Computed values

cubic GeO₂ (germanium dioxide) (#205) | HSE | calculated electronic band gap 3.20 eV [experiment: GeO2 (rutile, P42/mnm): band gap = 4.68 eV (10 K, optical absorption)]
tetragonal MgHgSn₂As₄ (#82) | r2SCAN50 | calculated direct gap Eg,dir 2.637 eV
MoSbF6 (R-3) | PET-OMat-S (machine-learned potential) (remark: doubtful: it relaxed to a cell whose proportions differ from the given one's by over 8%) | volume 19.0 Å³ per atom
tetragonal LiIn₂AsS₂ (#119) | B3LYP | calculated electronic band gap 1.87 eV